Calculated properties

crystal  space group  functional  ε_s  experiment
KAsP2S6  P21  r2SCAN+rVV10  9.7  -
KSbP2Se6  P21  r2SCAN+rVV10  22.3  -
K2PtAs2  Cmcm  r2SCAN+rVV10  9.3  -
Ca2PdTiO6  P21/m  r2SCAN meta-GGA  55.6  -
Li2PdS2  Immm  r2SCAN+rVV10  13.6  -
Ca3Al2As4  C2/c  r2SCAN meta-GGA  17.7  -
bismuth orthoniobate  P-1  r2SCAN meta-GGA  45.6  BiNbO4 (Pnna): static permittivity 42 (with 0.75 wt% of V₂O₅ added, by microwave dielectric measurement, on a polycrystal over 94% dense)
Na3TiOF5  P21  r2SCAN meta-GGA  8.6  -
CsBi5Te8  C2/m  r2SCAN+rVV10  50.0  -
NaZnP  P63/mmc  r2SCAN+rVV10  13.4  -
ThTiO4  P21/c  r2SCAN meta-GGA  37.0  -
K4BeP2  R-3m  r2SCAN+rVV10  7.6  -
BeB2S4  Pc  r2SCAN meta-GGA  7.4  -
BaPb2F6  Immm  HSE06 hybrid DFT  39.6  -
Na5PS4Cl2  Amm2  r2SCAN+rVV10  6.4  -
K4BaV2S8  Ibam  r2SCAN+rVV10  8.9  -
Cs2MoSe4  Pnma  r2SCAN+rVV10  7.2  -
samarium orthoantimonate  P21/c  r2SCAN meta-GGA  14.7  -
K7TaAs4  Pmn21  r2SCAN+rVV10  10.5  -
tellurium(IV) oxide  P21  r2SCAN+rVV10  16.0  TeO2 (P41212): static permittivity 23.4 (single crystal, 298 K)
dithallium oxide  P-3m1  r2SCAN+rVV10  26.6  -
BeP2O6  I-42m  r2SCAN+rVV10  3.6  -
Na2PtS2  Cmc21  r2SCAN meta-GGA  10.5  -
2H-LiTaS2  P63/mmc  r2SCAN meta-GGA  13.9  -